According to DFT (r2SCAN), Ag₂HgGeO₄ in Fmm2 has a volume of 15.2 Å³ per atom.
According to DFT (r2SCAN), BaBe2N2 in I4/mcm has a volume of 13.4 Å³ per atom.
At the DFT (r2SCAN) level, SrSc2S4 in Pnma shows a volume of 21.7 Å³ per atom. Measurements on it find a volume of 21.44 Å³/atom (diffraction).
At the r²SCAN+rVV10 level, SrCaMgAsP in Cmc2₁ shows a volume of 25.6 Å³ per atom.
At the DFT (r2SCAN) level, Ga₂Se₂S in Cc shows a volume of 24.4 Å³ per atom.
According to DFT (r2SCAN), Sr₂RhNbO₆ in Fm-3m has a volume of 12.6 Å³ per atom.
At the DFT (r2SCAN) level, lithium barium phosphate in P31c shows a volume of 14.1 Å³ per atom.
According to DFT (r2SCAN), Sc₂Zr₅O₁₃ in R3 has a volume of 11.5 Å³ per atom.